We ran HSE06 on LuAgS2 (space group Pnma) and found that its formation energy is -1.48 eV per atom.

We ran r2SCAN on the (0001) surface of Ti3Ga2B4 (space group P-6m2) and found that its work function is 4.39 eV.

When CsGaSb4Si2Se12 (space group Cc, #9) is calculated with r²SCAN+rVV10, the density is 4.79 g/cm³, the energy above competing phases is 24 meV/atom and the cohesive energy is 3.36 eV/atom.

We ran r2SCAN on Ru2B (space group P63/mmc) and found that its shear modulus is 160 GPa and its Young's modulus is 412 GPa.

We ran r2SCAN on LuZr2TaPbC3 (space group P63mc, #186) and found that its volume is 15.5 Å³ per atom.

We ran r2SCAN on TiGe2O6 (space group Pnnm, #58) and found that its bulk modulus is 244 GPa.

When PbCrO4 (space group P21/c, #14) is calculated with r2SCAN, the volume is 14.7 Å³ per atom. In the lab, it shows a volume of 14.62 Å³/atom (diffraction).

When BaZnSi (space group I41md, #109) is calculated with r2SCAN, the net magnetic moment is 0.00 μB per atom.

When MgPt3O6 (space group Cmmm, #65) is calculated with r2SCAN, the net magnetic moment is 0.00 μB per atom.

When BaScHf2N4 (space group P4/nmm, #129) is calculated with r2SCAN, the volume is 15.0 Å³ per atom.

We ran r2SCAN on LiMgPO4 (space group R3) and found that its bulk modulus is 78 GPa.

We ran G0W0@r²SCAN on NaMg2AlTe4 (space group I-42m, #121) (against: water) and found that its computed band gap by G0W0 is 3.88 eV.

When TlV3O8 (space group P21/m, #11) is calculated with G0W0@r²SCAN, the computed band gap by G0W0 is 3.21 eV.

When 1T-MoS2 is calculated with r²SCAN+D4, the density is 4.93 g/cm³, the energy above competing phases is 294 meV/atom and the states at Fermi level is 0.36 per eV per atom. In experiments on MoS2 (C7 type, P63/mmc), the density is 5 g/cm³ (single crystal, X-ray density).

We ran HSE06+D3 on LuW2SiS7 (space group P312, #149) and found that its net magnetic moment is 0.00 μB per atom.

We ran r2SCAN on Sr19CuIn12 (space group Pm) (remark: the magnetic order is undecided) and found that its largest atomic moment is 0.24 μB, its magnetisation is 0.00 T, its size of the spin polarisation at Fermi level is 39 % and its lead of parallel spins over the best other order is 3 meV per magnetic atom.